{"compound": "aluminum nitride", "method": "PET-MAD-S 1.6 (machine-learned potential)", "V/N [Å³ per atom]": 10, "measured": "volume 10.43 Å³/atom (diffraction)"}
{"compound": "YCu4Ag", "space_group": "F-43m", "method": "vdW-DF3-opt1", "V/N [Å³ per atom]": 15}
{"compound": "RbPbSbCl6", "space_group": "P312", "system": "pressurized to 0.5 GPa", "method": "PBEsol+D3", "V/N [Å³ per atom]": 32}
{"compound": "SrLaAgSSe2", "space_group": "Cmcm", "method": "r2SCAN+D3(BJ)-ATM", "V/N [Å³ per atom]": 26}
{"compound": "Hf8Rh2AgAu", "space_group": "I4/mmm", "system": "biaxially strained by -3% in the (110) plane", "method": "HISS", "V/N [Å³ per atom]": 19}
{"compound": "LaScIn", "space_group": "P4/nmm", "method": "PET-OMAD-S (machine-learned potential)", "V/N [Å³ per atom]": 29}
{"compound": "Si6SnC2Ge3", "space_group": "Fmm2", "method": "DFT-r2SCAN", "V/N [Å³ per atom]": 19}
{"compound": "θ-Al2Cu", "space_group": "I4/mcm", "method": "r2SCAN+rVV10", "V/N [Å³ per atom]": 14, "measured": "volume 14.96 Å³/atom (diffraction)"}
{"compound": "Li2InScSe3S", "space_group": "P1", "method": "DFT-r2SCAN", "V/N [Å³ per atom]": 25}
{"compound": "KH2N", "space_group": "P21/m", "method": "SG4", "V/N [Å³ per atom]": 13, "measured": "volume 13.86 Å³/atom (diffraction)"}
{"compound": "Ag2SnH6", "space_group": "P-3m1", "method": "OFR2", "V/N [Å³ per atom]": 13}
{"compound": "Sr2CdTeO6", "space_group": "Fm-3m", "method": "DFT-r2SCAN", "V/N [Å³ per atom]": 14}
{"compound": "Na2NiZnO4", "space_group": "P2/m", "system": "uniaxial [100] strain of -2.4%", "method": "r2SCAN+rVV10", "V/N [Å³ per atom]": 10}
{"compound": "ZnInGaSnN4", "space_group": "Pm", "method": "LDA+U", "V/N [Å³ per atom]": 13}
{"compound": "La2NiGa", "space_group": "Amm2", "method": "DFT-PBEsol", "V/N [Å³ per atom]": 24}
{"compound": "LiY2AuO2Te2", "space_group": "P-4m2", "system": "uniaxial [100] strain of +2.4%", "method": "DFT (LDA)", "V/N [Å³ per atom]": 19}
{"compound": "Sc3ZnAl2", "space_group": "P4/mmm", "system": "biaxially strained by -3% in the (110) plane", "method": "DFT-PBEsol", "V/N [Å³ per atom]": 18}
{"compound": "Li2BeSnS4", "space_group": "I-4", "method": "DFT-r2SCAN", "V/N [Å³ per atom]": 20}
{"compound": "orthorhombic tin monosulfide", "space_group": "Pnma", "system": "biaxially strained by -1.5% in the (001) plane", "method": "DFT (LDA)", "V/N [Å³ per atom]": 23, "measured": "unstrained SnS (Pnma): volume 24.31 Å³/atom (diffraction)"}
{"compound": "SrNiLiGa", "space_group": "R3m", "method": "DFT-HSE06", "V/N [Å³ per atom]": 21}
{"compound": "CdZn4Se2Te3", "space_group": "R3m", "system": "+1% uniaxial strain along [1-100]", "method": "DFT-r2SCAN", "V/N [Å³ per atom]": 28}
{"compound": "SrCuPb", "space_group": "I41md", "method": "DFT-r2SCAN", "V/N [Å³ per atom]": 28}
{"compound": "CaO2", "space_group": "Cmcm", "method": "SevenNet-l3i5 (machine-learned potential)", "V/N [Å³ per atom]": 14}
{"compound": "Nb2S", "space_group": "P4/nmm", "method": "r2SCAN+D3(BJ)", "V/N [Å³ per atom]": 17}